## Zn2P2S6 (space group C2/m)
r2SCAN, of the electrons alone, at long wavelengths results
birefringence: 0.566
real part of the refractive index: 2.451

## Be₄NaP₃ (space group R3̄m, #166)
r2SCAN, of the electrons alone, at long wavelengths results
birefringence: 0.286
real part of the refractive index: 2.757

## TiPbO₃ (space group R3̄c, #167)
r2SCAN, of the electrons alone, at long wavelengths results
birefringence: 0.008
real part of the refractive index: 2.760
measured: TiPbO3 (P4mm): refractive index 2.668 (ceramic, at 633 nm, 300 K, ellipsometry)

## SnGe₂Te₃ (space group P3m1, #156)
r2SCAN, of the electrons alone, at long wavelengths results
birefringence: 0.618
real part of the refractive index: 6.280

## Ca₂CN₂I₂ (space group C2/m, #12)
r2SCAN, of the electrons alone, at long wavelengths results
birefringence: 0.183
real part of the refractive index: 1.856

## AlAgNa₂P₂ (space group Ibam, #72)
r2SCAN, of the electrons alone, at long wavelengths results
birefringence: 0.525

## orthorhombic perovskite SrCsCl₃
r2SCAN, of the electrons alone results
birefringence: 0.004
real part of the refractive index: 1.586

## CdRb₂F₄ (space group I4/mmm, #139)
r2SCAN, of the electrons alone, at long wavelengths results
birefringence: 0.002
real part of the refractive index: 1.473

## Sr₂Rb₄Sb₂O (space group I4/mmm, #139)
r2SCAN, of the electrons alone, at long wavelengths results
birefringence: 0.220
real part of the refractive index: 2.485

## NaBeF3 (space group P212121)
r2SCAN, of the electrons alone, at long wavelengths results
birefringence: 0.008
real part of the refractive index: 1.339

## LuOBr (space group P4/nmm)
r2SCAN, of the electrons alone, at long wavelengths results
birefringence: 0.161
real part of the refractive index: 2.006

## SnHgTl₂Te₄ (space group I4̄2m, #121)
r2SCAN, of the electrons alone, at long wavelengths results
birefringence: 0.295
real part of the refractive index: 3.710

## Rb₂Te₂ (space group Pbam, #55)
r2SCAN, of the electrons alone results
birefringence: 0.726
real part of the refractive index: 2.359

## BiTlCs₂F₆ (space group Fm3̄m, #225)
HSE06, of the electrons alone, at long wavelengths results
birefringence: 0.000
real part of the refractive index: 1.600

## ThCuKTeS₂ (space group Cmcm, #63)
r2SCAN, of the electrons alone, at long wavelengths results
birefringence: 0.612

## Ho(NO3)3 (space group P21/c)
r2SCAN, of the electrons alone, at long wavelengths results
birefringence: 0.037
real part of the refractive index: 1.610